1. Ag2ZnGeTe4 [I-42m]: HSE06 (remark: doubtful) theoretical band-gap energy 0.37 eV
2. AlPO4 [P21], +2.4% biaxial strain in the (001) plane, other dimensions held: HISS theoretical band-gap energy 8.18 eV [observed: unstrained AlPO4 (phase not stated): optical gap = 8.1 eV]
3. Heusler MnFe2Si, -1.6% biaxial strain in the (110) plane: r2SCAN theoretical band-gap energy 0.00 eV
4. orthorhombic CuGeO3: HISS (remark: not the ground state) theoretical band-gap energy 4.37 eV [observed: band gap = 3.5 eV (orthorhombic chain germanate, optical absorption)]
5. V2CO [R3m]: PBEsol theoretical band-gap energy 0.00 eV
6. wurtzite CdS, +1% uniaxial strain along [0001]: SCAN theoretical band-gap energy 1.51 eV [observed: unstrained CdS (P63mc): band gap = 2.42 eV]
7. lithium strontium sulfide Li2SrS2 [P-3m1], on the lattice of Li2SrSe2: GW (G0W0 from r2SCAN) theoretical band-gap energy 5.10 eV
8. intermetallic SrMgZnGa2 [I-4m2], at 3 GPa: HSE06 theoretical band-gap energy 0.00 eV
9. Sc2SiSe [C2/m]: PBEsol theoretical band-gap energy 0.00 eV
10. PtTeSe [P2/m]: rVV10 theoretical band-gap energy 0.00 eV
11. silver indium telluride AgInTe2 [C2]: PBE0 theoretical band-gap energy 1.22 eV [observed: AgInTe2 (I-42d): band gap = 0.99 eV (300 K, indirect, absorption)]
12. ordered Cd0.25Hg0.25Zn0.5Se [P3m1], on the lattice of CdHgZn2S4: B3LYP theoretical band-gap energy 1.69 eV
13. MgInBr2Cl [P4/mmm]: HSE06 theoretical band-gap energy 3.56 eV
14. indium telluride In2Te [Cmcm], -2% biaxial strain in the (100) plane: vdW-DF-cx theoretical band-gap energy 0.00 eV
15. In3P2As [Imm2]: B1WC theoretical band-gap energy 1.01 eV
16. zirconium titanium nickel silicide Zr2TiNiSi4 [Pm]: HSE06 theoretical band-gap energy 0.00 eV
17. Au2PdIn [I-4m2]: HSE06 theoretical band-gap energy 0.00 eV
18. Ba2Ca2AgAu3Bi4 [Cm]: HSE06 theoretical band-gap energy 0.00 eV
19. intermetallic AlSc2Hf [P4/mmm]: PBEsol theoretical band-gap energy 0.00 eV
20. rutile IrO2, +2% uniaxial strain along [100], other dimensions held: r2SCAN+SOC theoretical band-gap energy 0.00 eV [observed: unstrained IrO2 (rutile, P42/mnm): band gap = 0 eV (metallic, no gap)]
21. gallium aluminum oxide GaAlO3 [R3m], at 2 GPa: M06-2X theoretical band-gap energy 8.13 eV [observed: GaAlO3 (alloy, R-3c): band gap = 6.45 eV (film, XPS energy-loss onset)]
22. CsYHgBr6 [P312], at 3 GPa: HSE06 theoretical band-gap energy 3.05 eV
23. Cd2HgZnSe3S [Pmm2], +2.4% biaxial strain in the (001) plane, other dimensions held: HSE06 theoretical band-gap energy 1.06 eV
24. Mn4GaAl [Cmmm]: HSEsol theoretical band-gap energy 0.00 eV